DFT results

PET-OMAD-S (machine-learned potential) run on rhombohedral Ir (R-3m, no. 166) finished: GH = 208.1 GPa, Hill Young's modulus EH = 525.7 GPa, ΔE vs. FCC = 45.66 meV atom⁻¹, Hill-averaged Poisson ratio = 0.263, longitudinal wave velocity of the polycrystalline aggregate = 5.336 km s⁻¹, polycrystalline shear wave velocity = 3.025 km s⁻¹ [expt.: Ir (Fm-3m): Poisson's ratio 0.26, longitudinal speed of sound 5285 m/s (polycrystal, 293 K), transverse speed of sound 3042 m/s, or 3.042 km/s (polycrystal, 293 K); Ir (fcc, Fm-3m): shear modulus 210 GPa (298 K, annealed), Young's modulus 517 GPa (293 K, static)]
DFT (r2SCAN) run on monoclinic magnesium copper gallium selenide MgCuGaSe₃ (Cm, no. 8) finished: ρ_calc = 4.684 g/cm³, avg. NN distance rNN = 2.426 angstrom, unit-cell edge length a = 13.38 angstrom, b = 4.032 angstrom, cell parameter along the c axis = 5.735 angstrom, β angle of the conventional unit cell = 115.4 °
LAK run on V2Al3 (P4/m), on the lattice of Ti2Al3 finished: density of states N(E) averaged over approximately EF ± 0.2 eV = 0.657 states/eV per atom
HISS run on tetragonal tungsten sulfide WS₃ (P4/ncc, no. 130) finished: average volume per atom = 25.4 Å3/atom
MACE-MPA-0 (machine-learned potential) run on rhombohedral ZnSiO₃ (R-3c, no. 167) finished: average volume per atom = 11.2 Å3/atom [expt.: ZnSiO3 (C2/c): volume 11.05 Å³/atom (diffraction)]
rMS-RPBEl run on Cd2Sn2SSe3 (P3m1) finished: directionally averaged hole effective mass (harmonic mean) = 0.645 m_0
hybrid DFT (HSE06) run on orthorhombic ScHfNO₂ (I2₁2₁2₁, no. 24) finished: computed electronic band gap = 3.55 eV
vdW-DF3-opt2 run on monoclinic niobium sulfide Nb₂S₅ (C2/m, no. 12) finished: average volume per atom = 29.0 Å3/atom
DFT (PBEsol) run on tetragonal Sc-Co-Al compound ScCo₃Al₂ (P4/mmm, no. 123) finished: enthalpy of formation = -0.50 eV atom⁻¹
DFT (r2SCAN) run on trigonal BiAgSeS (P3m1, no. 156), on the lattice of YAgSeS (remark: without LO-TO splitting) finished: highest optical phonon frequency at Γ = 313 cm^-1
HSE06+D3(BJ) run on As2Se3 (C2/m), -3% uniaxial strain along [100] finished: lowest optical phonon frequency at Γ (imaginary shown as negative) = 54.54 cm^-1
DFT (r2SCAN) run on trigonal Zn₈SeTe₇ (P3m1, no. 156), -2% biaxial strain in the (10-10) plane finished: energy relative to the unstrained structure = 6.992 meV atom⁻¹, mean in-plane normal stress in the tension-positive convention = -2.047 GPa